DFT results

- C (Fd-3m), at 9 GPa: PBE+D3(BJ) volume 5.5 Å3/atom [experimental value: C (Fd-3m) at ambient pressure: volume 5.67 Å³/atom (313 K, diffraction)]
- KO3Br (R3m), +3.6% biaxial strain in the (0001) plane: vdW-DF-cx energy relative to the unstrained structure 6.001 meV atom⁻¹, average in-plane normal stress (+ tensile, − compressive) 1.511 GPa